HSE06 run on ZnY₂Ge₂ (No. 127) finished: theoretical band gap = 0.0 eV
r²SCAN+rVV10 run on C₁₃H₁₄O₂ (No. 4) finished: theoretical band gap = 3.0 eV
r²SCAN run on RhNi₂Mg₂Sc₅ (No. 127) finished: theoretical band gap = 0.0 eV
r²SCAN run on GaIrSr (No. 129) finished: theoretical band gap = 0.0 eV
HSE06 run on C₄H₅CuN₂S₃ (No. 14) finished: theoretical band gap = 2.9 eV
r²SCAN+rVV10 run on Y₂Te (No. 62) finished: theoretical band gap = 0.0 eV
HSE06 run on CeCaNaBr₆ (No. 163) finished: theoretical band gap = 4.8 eV
HSE06 run on AgRbGeF₆ (No. 149) finished: theoretical band gap = 5.0 eV
r²SCAN run on RhKF₆ (No. 166) finished: theoretical band gap = 0.4 eV
HSE06 run on TlTaS3 (Pnma) finished: theoretical band gap = 1.1 eV; vs lab value: band gap = 0.78 eV (chain structure of edge-sharing double octahedra, powder, optical measurement)
HSE06 run on PbVO₅P (No. 2) finished: theoretical band gap = 2.9 eV
GW (G₀W₀@r²SCAN) run on RhPO4 (Imma) finished: theoretical band gap = 3.1 eV